Computed values

Crystal, lab value, Functional, Cell volume per atom [Å³ per atom]
tetragonal InTe, InTe (Fm-3m): volume 29.22 Å³/atom (diffraction), DFT (LDA), 30